DFT results

CdCl2 (R-3m), -0.75% biaxial strain in the (0001) plane; r2SCAN+D3(BJ) (remark: without LO-TO splitting); highest optical phonon frequency at Γ 236 cm⁻¹
Fe2PtNi (Cmmm, no. 65); DFT (PBE) (remark: without LO-TO splitting); highest optical phonon frequency at Γ 273 cm⁻¹
ordered Ge0.375Si0.625 (Cmm2, no. 35), ε_[010] = -0.8%, uniaxial; Tersoff (force field) (remark: without LO-TO splitting); highest optical phonon frequency at Γ 516 cm⁻¹
TiO2 (P4_2/nmc, no. 137), at 2 gigapascals; MACE-MPA-0+D3(BJ) (machine-learned potential) (remark: without LO-TO splitting); highest optical phonon frequency at Γ 608 cm⁻¹; vs experiment: TiO2 (rutile, P42/mnm) at ambient pressure: highest zone-centre phonon = 826 cm⁻¹ (Raman-active B2g mode)
ordered ZnS0.5Te0.5 (R3m, no. 160); RPBE (remark: without LO-TO splitting); highest optical phonon frequency at Γ 277 cm⁻¹
Pb2Zn2TeSe3 (Fmm2); DFT (PBE) (remark: without LO-TO splitting); highest optical phonon frequency at Γ 184 cm⁻¹
BaSrPb2O6 (Imm2); MACE-MPA-0 (machine-learned potential) (remark: without LO-TO splitting); highest optical phonon frequency at Γ 606 cm⁻¹
L12 TiCo3; MACE-MPA-0 (machine-learned potential) (remark: without LO-TO splitting); highest optical phonon frequency at Γ 282 cm⁻¹
ordered Ga0.6Al0.4As0.8Sb0.2 (R3m, no. 160); GFN1-xTB (tight binding) (remark: without LO-TO splitting); highest optical phonon frequency at Γ 382 cm⁻¹
ordered MgS0.6Se0.4 (R3m, no. 160); PET-MAD-S 1.6+D3(BJ) (machine-learned potential) (remark: without LO-TO splitting); highest optical phonon frequency at Γ 404 cm⁻¹
tetragonal perovskite BaTiO3, biaxially strained by +1.5% in the (001) plane; DFT (PBEsol) (remark: without LO-TO splitting); highest optical phonon frequency at Γ 496 cm⁻¹; vs experiment: unstrained BaTiO3 (P4mm): highest zone-centre phonon = 515 cm⁻¹ (single crystal, Raman)
wurtzite GaP; DFT (PBE) (remark: without LO-TO splitting); highest optical phonon frequency at Γ 355 cm⁻¹; vs experiment: GaP (zinc blende, F-43m): highest zone-centre phonon = 367 cm⁻¹ (Raman spectroscopy)
ZrN (P6_3/mmc, no. 194); MACE-MPA-0 (machine-learned potential) (remark: without LO-TO splitting); highest optical phonon frequency at Γ 375 cm⁻¹
Sc5Al2N7 (R-3m, no. 166); PET-OMAD-S+D3(BJ) (machine-learned potential) (remark: without LO-TO splitting); highest optical phonon frequency at Γ 715 cm⁻¹
zinc-blende AlSb, biaxially strained by +1% in the (001) plane; SCAN (remark: without LO-TO splitting); highest optical phonon frequency at Γ 316 cm⁻¹; vs experiment: unstrained AlSb (F-43m): highest zone-centre phonon = 319 cm⁻¹ (infrared reststrahlen reflectivity)
GaSb (P4/mmm, no. 123); MACE-MPA-0 (machine-learned potential) (remark: without LO-TO splitting); highest optical phonon frequency at Γ 103 cm⁻¹; vs experiment: GaSb (zinc blende, F-43m): highest zone-centre phonon = 225.6 cm⁻¹ (Raman scattering)
ordered CoSi0.25Ge0.75 (R3, no. 146); PET-OMat-S (machine-learned potential) (remark: without LO-TO splitting); highest optical phonon frequency at Γ 379 cm⁻¹
ordered W0.25Mo0.75Ru (P-6m2, no. 187); MACE-MPA-0 (machine-learned potential) (remark: without LO-TO splitting); highest optical phonon frequency at Γ 167 cm⁻¹
CO2 (R32, no. 155); PET-OMAD-S (machine-learned potential) (remark: without LO-TO splitting); highest optical phonon frequency at Γ 1234 cm⁻¹; vs experiment: CO2 (alpha-CO2 (cubic), Pa-3): highest zone-centre phonon = 2344 cm⁻¹ (film, 65 K, infrared transmission spectroscopy)
SrAl2SnO6 (I-42m); SevenNet-l3i5 (machine-learned potential) (remark: without LO-TO splitting); highest optical phonon frequency at Γ 740 cm⁻¹
NbSSe, sheet, +3% biaxial strain in its plane; DFT (r2SCAN) (remark: without LO-TO splitting); highest optical phonon frequency at Γ 348 cm⁻¹
w-InN; DFT (PBEsol) (remark: without LO-TO splitting); highest optical phonon frequency at Γ 562 cm⁻¹; vs experiment: InN (F-43m): highest zone-centre phonon = 457 cm⁻¹ (film, Raman scattering)
PbCdCl4 (P4/mmm, no. 123); DFT (PBE) (remark: without LO-TO splitting); highest optical phonon frequency at Γ 221 cm⁻¹
PbZnS2 (P-6m2, no. 187); rVV10 (remark: without LO-TO splitting); highest optical phonon frequency at Γ 325 cm⁻¹